[HSE06] AgScO2 [P6_3/mmc]: theoretical energy gap = 3.55 eV [experiment: AgScO2 (R-3m): optical gap 3.8 eV (powder, diffuse reflectance)]
[r2SCAN+U] BaLaCoNbO6 [P1]: average QTAIM atomic volume of Ba = 20.7 Å^3, average QTAIM atomic volume of La = 18.5 Å^3, average QTAIM atomic volume of Co = 9.0 Å^3, average QTAIM atomic volume of Nb = 8.8 Å^3, average QTAIM atomic volume of O = 12.6 Å^3
[r2SCAN] La2Ir2Zn [C2/c]: interband contribution to ε_2 at 0.5 eV = 76, interband contribution to ε_2 at 0.75 eV = 40, interband contribution to ε_2 at 1 eV = 26, interband contribution to ε_2 at 1.25 eV = 25, interband contribution to ε_2 at 1.5 eV = 25, interband contribution to ε_2 at 2 eV = 19
[r2SCAN+U] LiGaUBr6 [P-31c]: gallium 4s occupation number per atom = 1.9, barycentre of the filled part of the Ga 4s band referenced to the valence band edge E_v = -2.96 eV, gallium 4p occupation number per atom = 0.8, uranium 6d occupation number per atom = 2.2, uranium 5f occupation number per atom = 2.8, barycentre of the filled part of the U 5f band referenced to the valence band edge E_v = -1.00 eV